Computed values

## TiCrAlC (P-6m2), P3m1 order with 0% unlike pairs
r²SCAN results
mean density of states in a window of roughly ±0.4 eV centred on EF: 0.524 states/eV per atom

## MoCo (R3̄m, #166), under biaxial strain of -1.5% in the (0001) plane
GGA-PBE results
mean density of states in a window of roughly ±0.4 eV centred on EF: 1.103 states/eV per atom
maximum local spin moment: 0.946 Bohr magnetons
energy relative to the unstrained structure: 9.931 meV per atom
half-trace of the in-plane stress tensor (compression negative): -8.318 GPa

## WTi₂SiO₈ (Pm, #6), cell parameters taken from WHf₂SiO₈
GGA-PBEsol results
mean density of states in a window of roughly ±0.4 eV centred on EF: 0.449 states/eV per atom

## CdCu₃S₄ (P3m1, #156)
GGA-PBEsol results
mean density of states in a window of roughly ±0.4 eV centred on EF: 0.669 states/eV per atom

## MgCo₆Ge₆ (P6/mmm, #191), under biaxial strain of +3% in the (0001) plane
GGA-PBEsol results
mean density of states in a window of roughly ±0.4 eV centred on EF: 0.576 states/eV per atom
half-trace of the in-plane stress tensor (compression negative): 9.565 GPa

## alpha-Ta5Si3 (I4/mcm), +0.5% biaxial strain in the (110) plane
GGA-PBE results
mean density of states in a window of roughly ±0.4 eV centred on EF: 0.368 states/eV per atom

## Co₄B₃ (C2/c, #15)
r²SCAN results
mean density of states in a window of roughly ±0.4 eV centred on EF: 0.755 states/eV per atom
near-EF spin polarization: -53.14 %
maximum local spin moment: 1.073 Bohr magnetons

## TaMoN₂ (P3m1, #156)
GGA-PBEsol results
mean density of states in a window of roughly ±0.4 eV centred on EF: 0.367 states/eV per atom
frequency of the highest optical mode at Γ in the computed cell: 611.3 cm^-1

## ZrGeSi (P2, #3), P = 8 GPa
r²SCAN results
mean density of states in a window of roughly ±0.4 eV centred on EF: 0.309 states/eV per atom

## Fe₃Se₄ (triiron tetraselenide) (C2/m, #12), ↑↓↑↓ spin stacking of (010) planes
GGA-PBE results
mean density of states in a window of roughly ±0.4 eV centred on EF: 0.903 states/eV per atom
maximum local spin moment: 0.001 Bohr magnetons
observed: Fe3Se4 (monoclinic Cr3S4 type, C2/m): ordered moment = 2.27 μB (powder, for Fe, 4.2 K, neutron diffraction)

## TiCo₆Ge₆ (P6/mmm, #191), under biaxial strain of -4.5% in the (0001) plane
DFT-LDA results
mean density of states in a window of roughly ±0.4 eV centred on EF: 0.761 states/eV per atom
energy relative to the unstrained structure: 68.92 meV per atom
half-trace of the in-plane stress tensor (compression negative): -21.91 GPa

## SbB₅N₆ (P6̄m2, #187), cell parameters taken from AlB₅N₆
DFT-LDA results
mean density of states in a window of roughly ±0.4 eV centred on EF: 0.086 states/eV per atom

## Rh₅Ga₂As (Pbam, #55)
GGA-PBE results
mean density of states in a window of roughly ±0.4 eV centred on EF: 0.541 states/eV per atom

## Ti₂NbCo₉ (Cmmm, #65), +3.6% [100] uniaxial strain, lateral dimensions fixed
r²SCAN results
mean density of states in a window of roughly ±0.4 eV centred on EF: 1.143 states/eV per atom
energy relative to the unstrained structure: 17.80 meV per atom
axial stress under uniaxial loading (tensile positive): 13.93 GPa

## NbPt₃S₆Se₂ (P2/m, #10), -3% biaxial strain in (100), no Poisson relaxation
GFN1-xTB (tight binding) results
mean density of states in a window of roughly ±0.4 eV centred on EF: 0.643 states/eV per atom
energy relative to the unstrained structure: 11.86 meV per atom
half-trace of the in-plane stress tensor (compression negative): -4.137 GPa

## LiTa₂O₅ (Cmcm, #63)
AM05 results
mean density of states in a window of roughly ±0.4 eV centred on EF: 0.107 states/eV per atom

## ordered NbW₀.₅Mo₀.₅S₄ (Cm, #8)
DFT-LDA results
remark: doubtful
mean density of states in a window of roughly ±0.4 eV centred on EF: 0.432 states/eV per atom

## AuAlS₂ (P4/mmm, #123), under biaxial strain of -0.5% in the (010) plane
rev-vdW-DF2 results
mean density of states in a window of roughly ±0.4 eV centred on EF: 0.321 states/eV per atom
energy relative to the unstrained structure: 0.507 meV per atom
half-trace of the in-plane stress tensor (compression negative): -0.774 GPa

## MnPd (Pm3̄m, #221)
GGA-PBE results
mean density of states in a window of roughly ±0.4 eV centred on EF: 0.588 states/eV per atom
maximum local spin moment: 3.597 Bohr magnetons
observed: MnPd (CuAuI type, P4/mmm): ordered moment = 4.4 μB (for Mn, 298 K, neutron diffraction)

## TiV₃Co₄Si₄ (Pm, #6), ε_[100] = +1.6%, uniaxial
revTPSS results
mean density of states in a window of roughly ±0.4 eV centred on EF: 0.700 states/eV per atom

## W₃Mo₂CrN₆ (C2/m, #12), under biaxial strain of +2.4% in the (001) plane
r2SCAN+rVV10 results
mean density of states in a window of roughly ±0.4 eV centred on EF: 0.387 states/eV per atom
near-EF spin polarization: 8.49 %
maximum local spin moment: 2.608 Bohr magnetons

## ordered In₁.₅Ga₁.₅N₂As (Cm, #8)
GGA-PBEsol results
mean density of states in a window of roughly ±0.4 eV centred on EF: 0.089 states/eV per atom

## La2Ag2ZnSn (Pc)
vdW-DF results
mean density of states in a window of roughly ±0.4 eV centred on EF: 0.717 states/eV per atom

## ordered Ta₀.₅Nb₂.₅Mo₃Al₂ (C2, #5), under biaxial strain of +2.4% in the (001) plane
vdW-DF results
remark: doubtful
mean density of states in a window of roughly ±0.4 eV centred on EF: 0.879 states/eV per atom

## alpha-titanium aluminum carbide 312, ε_[112̄0] = +1%, uniaxial
DFT-LDA results
mean density of states in a window of roughly ±0.4 eV centred on EF: 0.327 states/eV per atom

## VSnS₄ (P2/m, #10)
GGA-PBE results
remark: not the ground state
mean density of states in a window of roughly ±0.4 eV centred on EF: 0.508 states/eV per atom
maximum local spin moment: 1.175 Bohr magnetons

## Ca₃Ru₂S₇ (C2/m, #12), P = 1 GPa
GGA-PBEsol results
mean density of states in a window of roughly ±0.4 eV centred on EF: 0.440 states/eV per atom

## NaCr2O4 (I41/amd), on the lattice of NaMo2O4
MS2 results
remark: doubtful: the average over energy may be far from the value at the Fermi level itself, and can even change the other way
mean density of states in a window of roughly ±0.4 eV centred on EF: 0.518 states/eV per atom

## PdAu (Fd3̄m, #227)
LAK results
mean density of states in a window of roughly ±0.4 eV centred on EF: 0.556 states/eV per atom

## HfGa₄ (Im3̄m, #229)
GGA-PBEsol results
mean density of states in a window of roughly ±0.4 eV centred on EF: 0.999 states/eV per atom

## Mg2Pt (P6222), -1% biaxial strain in the (10-10) plane
GGA-PBEsol results
mean density of states in a window of roughly ±0.4 eV centred on EF: 0.344 states/eV per atom
energy relative to the unstrained structure: 1.982 meV per atom
half-trace of the in-plane stress tensor (compression negative): -1.728 GPa

## Li₇HfO₆ (R3, #146)
GGA-PBE results
mean density of states in a window of roughly ±0.4 eV centred on EF: 0.392 states/eV per atom